Crystal	Space group	Case	Method	Remark	Result	experiment
Mg2SeI2	P-3m1, No. 164	sheet, 1L	rVV10	-	formation energy -1.27 eV per atom	-
ordered Hf0.25Zr0.75O2	I-42m, No. 121	neutral Hf interstitial (Hf_i), simulation box of 24 atoms	AK13	-	onset of strong absorption (10 per μm) 1.164 eV; reflectance at 589 nm 46.16 %; refractive index at 589 nm 1.985; extinction coefficient at 589 nm 2.416; refractive index at 193 nm 2.848; extinction coefficient at 193 nm 0.692	-
In2GaPBi2	F222, No. 22	-	PBEsol	-	density of states within about 0.4 eV of the Fermi level 0.135 states/eV per atom	-
Y4CSn2	I4/mmm, No. 139	Ga replacing Sn (Ga_Sn), 1 of 10 replaced	r2SCAN	-	lattice constant a 4.786 Å; lattice constant c 15.87 Å; mean distance from the doped site to its 9 nearest neighbours 3.254 Å; change in volume per atom -0.578 %	-
Mn3Ru2CoAs3	Amm2	(010) surface, 22.0 Å film	r2SCAN+rVV10	doubtful: it includes the strain energy of another functional's geometry	surface energy 1.80 J/m²	-
BaAlSnH	-	(11-20) film, ≈11-Å-thick layer with the outermost H substituted by I, indices in the ordered crystal's lattice basis	HISS	-	calculated band gap 0.86 eV	-
La4Zn3Ga(11-20) surface	R-3m, No. 166	13.1 Å thick film	r2SCAN	doubtful: the cell's symmetry or starting geometry may have kept it from a lower structure	work function 3.10 eV	-
K2SnSe3	P-1, No. 2	neutral Se interstitial (Se_i), 36-atom supercell, elemental reference states	PBEsol	-	formation energy 0.53 eV	-
Ti2CrCN2(010) surface	Immm, No. 71	8.3 Å thick film	optB88-vdW	-	magnetic moment 0.43 μB per atom	-
TiTaMoAl(110) surface	P4mm, No. 99	9.2 Å thick film	rev-vdW-DF2	doubtful: it includes the strain energy of another functional's geometry	surface energy 2.38 J/m²	-
UOs2(10-10) surface	P6_3/mmc, No. 194	4.7 Å thick film	PBEsol	-	calculated band gap 0.00 eV	-
Ti4Nb3	I4/mmm	(110) surface, 6.9 Å film	r2SCAN	-	surface energy 2.04 J/m²	-
MnCO3	P2/c, No. 13	-	r2SCAN	not the ground state	volume 10.6 Å³ per atom	MnCO3 (R-3c): volume 10.28 Å³/atom (diffraction)
RuIrNi2Al4	R-3m, No. 166	Cu replacing Ir (Cu_Ir), 1 of 4 replaced	PBEsol	-	substitution energy 1.18 eV	-
TiTa5Pt2	P-4m2, No. 115	-	PBEsol	-	bulk modulus 235 GPa	-
Ba3Ga2	P4/mbm	neutral Ga vacancy, 40-atom cell	r2SCAN+SOC	-	density of states within about 0.4 eV of the Fermi level 1.107 states/eV per atom	-
VIrCuGa	F-43m	-	PBEsol	-	lowest optical phonon at the zone centre (negative if imaginary) 108.9 cm⁻¹	-
ordered Hf0.5Ti0.5Al2	F-43m, No. 216	-	LDA	-	density of states within about 0.4 eV of the Fermi level 0.446 states/eV per atom	-
In2GaAs2Sb	C2/m, No. 12	-	vdW-DF2	-	density of states within about 0.4 eV of the Fermi level 0.497 states/eV per atom	-
MgPt2Al	P4/mmm	(110) surface, 4.1 Å film	r2SCAN	-	surface energy 1.63 J/m²	-
BaEu3H4Cl4	I4mm, No. 107	-	HSE06	-	magnetic moment 1.75 μB per atom	-
HfMoN2(100) surface	Pnma, No. 62	5.4 Å thick film	r2SCAN	-	surface energy 2.86 J/m²	-
ordered Mg0.5Zn0.5O	P6_3mc, No. 186	neutral O vacancy (V_O) (next to 3 Mg and 1 Zn), 32-atom supercell, elemental reference states	MACE-MPA-0 (machine-learned potential)	-	formation energy 5.96 eV	-
AgGaP2S6	C2, No. 5	sheet, 1L	PET-OMat-S+D3(BJ) (machine-learned potential)	-	formation energy -0.35 eV per atom	-